tetragonal MgIn₂SiN₄ (space group I-42m), (001)-plane biaxial strain: +1.6% / HSE06 hybrid DFT / calculated energy band gap 2.40 eV
orthorhombic Nb₅Pb (space group Cmmm) / rev-vdW-DF2 / calculated energy band gap 0.00 eV
monoclinic ordered GaTe₀.₆₂₅Se₀.₃₇₅ (space group Pm), Pm ordering, 53% unlike pairs / B3PW91 / calculated energy band gap 1.57 eV
tetragonal cobalt(II) telluride (space group I-4m2) / HSE12s / calculated energy band gap 0.00 eV
ferroelectric lithium niobate, applied [0001]–[11-20] shear of +2.25% / DD-r2SCANH / calculated energy band gap 5.59 eV; vs measured: unstrained LiNbO3 (R3c): band gap = 4.0 eV (approximate value)
K4Cd4As2BiSb (space group I4mm), -3.6% biaxial strain in the (110) plane, other dimensions held / rev-vdW-DF2 / calculated energy band gap 0.00 eV
rhombohedral TaW₂Mo₃Co₇ (space group R3m) / DFT (PBEsol) / calculated energy band gap 0.00 eV
tetragonal La₂TiZnTa₂O₂ (space group P-4m2) / HSE06 hybrid DFT / calculated energy band gap 0.00 eV
hexagonal NaNbS₂ (space group P-6m2) / PBEsol+DMFT / calculated energy band gap 0.74 eV
monoclinic ZrPtS₄ (space group P2/m) / PBE0@PBE / calculated energy band gap 1.99 eV
tetragonal BiAsOS₂ (space group P4/nmm), lattice parameters set to BiSbOS₂ values / LDA (VWN) / calculated energy band gap 0.68 eV
triclinic C₉H₇P₃ (space group P-1), (001) biaxial strain, ε_∥ = +2%, ε_⊥ = 0 / HSE06+D3 / calculated energy band gap 1.96 eV
cinnabar cadmium telluride, applied [11-20]–[0001] shear of +1.2% / HSE12s / calculated energy band gap 1.12 eV; vs measured: unstrained CdTe (phase not stated): band gap = 1.44 eV (300 K, direct; zincblende and wurtzite not distinguished)
tetragonal Co₄AgRu₅ (space group P4/mmm), lattice parameters set to Co₄AgAl₅ values / HSE06 hybrid DFT / calculated energy band gap 0.00 eV
orthorhombic Y₂Ni₂Zn (space group Immm), applied [100]–[010] shear of +1.5% / DFT-LDA / calculated energy band gap 0.00 eV
tetragonal Y₂Ni₄AlGe₃ (space group P-4m2), -1.5% axial strain in the [100] direction / HSE06 hybrid DFT / calculated energy band gap 0.00 eV
BaSrNi2Rh4In8 (space group P2/m) / HISS+SOC / calculated energy band gap 0.00 eV
orthorhombic SrTaNO₂ (space group Ima2), (001)-plane biaxial strain: -1.5% / HSE06 hybrid DFT / calculated energy band gap 1.83 eV; vs measured: unstrained SrTaNO2 (I4/mcm): optical gap = 2.1 eV (powder, diffuse reflectance onset)
cubic LuPd₃B (space group Pm-3m) / HSE06 hybrid DFT / calculated energy band gap 0.00 eV
monoclinic Pt₃SSe₃Te₂ (space group Cm), (001)-plane biaxial strain: +1% / HSE06 hybrid DFT / calculated energy band gap 0.00 eV
double perovskite tricalcium tungstate, +1.2% axial strain in the [100] direction / DFT-LDA / calculated energy band gap 3.08 eV; vs measured: unstrained Ca3WO6 (P21/c): band gap = 3.6 eV (powder, diffuse reflectance)
trigonal Al₃PAsSb (space group P3m1), lattice parameters set to Ga₃PAsSb values / HSE06 hybrid DFT / calculated energy band gap 1.01 eV
tetragonal RbMg₄Sb₃ (space group P4/mmm), -1% axial strain in the [001] direction / HSE06 hybrid DFT / calculated energy band gap 1.32 eV
rhombohedral Hf₅Tl₂N₃ (space group R-3m) / r2SCAN meta-GGA / calculated energy band gap 0.00 eV